Crystal & Symmetry & Case & Functional & Computed band gap [eV] & lab value \\
\hline
AlBN$_{2}$ & P$\bar{6}$m2 & - & r²SCAN+rVV10 & 2.85 & - \\
MgIn$_{2}$HfO$_{6}$ & P$\bar{3}$m1 & - & HSE03 & 2.66 & - \\
La$_{2}$GaScO$_{6}$ & P4/mmm & - & DFT (PBE) & 2.93 & - \\
Pb$_{2}$CaMoO$_{6}$ & Fm$\bar{3}$m & constrained to the Ba$_{2}$CaMoO$_{6}$ lattice & GW (G0W0 from PBEsol) & 2.14 & - \\
SnSi$_{4}$C$_{5}$ & R3m & under 6 GPa & PW91 & 0.99 & - \\
LaAlO$_{3}$ & P3m1 & - & r2SCAN meta-GGA & 3.05 & LaAlO3 (perovskite): band gap = 5.6 eV (d-state bandgap) \\
Ga$_{2}$AsP & Cm & under uniaxial strain of +2% in the [001] direction & HSE06@PBE & 1.78 & unstrained Ga2AsP (alloy, F-43m): band gap = 2.0 eV (300 K) \\
Pb$_{3}$S$_{2}$Se & I4/mmm & biaxial ε$_{∥}$ = +1%, (001) plane & HSE06@PBE & 0.61 & - \\
MgZnO$_{2}$ & P3m1 & - & HSE06@PBE & 3.46 & MgZnO2 (alloy, P63mc): band gap = 4.5 eV (film) \\
rhombohedral LaFeO$_{3}$ & R$\bar{3}$c & - & PW91 & 0.67 & - \\
K4CdP2 & R-3m & +2% uniaxial strain along [0001] & HSE06@PBE & 1.60 & - \\
Mg$_{2}$SnGeO$_{6}$ & R3 & - & DFT (PBE) & 3.27 & - \\
In$_{4}$NP$_{3}$ & R3m & under uniaxial strain of -2% in the [1$\bar{1}$00] direction & PBEsol+D3(BJ) & 0.00 & - \\
Ti$_{4}$TeS$_{3}$ & P$\bar{6}$m2 & - & GFN1-xTB (tight binding) & 0.00 & - \\
GaAlN$_{2}$ & P3m1 & - & HSE06@PBE & 4.29 & - \\
TaVO$_{5}$ & P1 & constrained to the TaNbO$_{5}$ lattice & PBEsol0 & 3.64 & - \\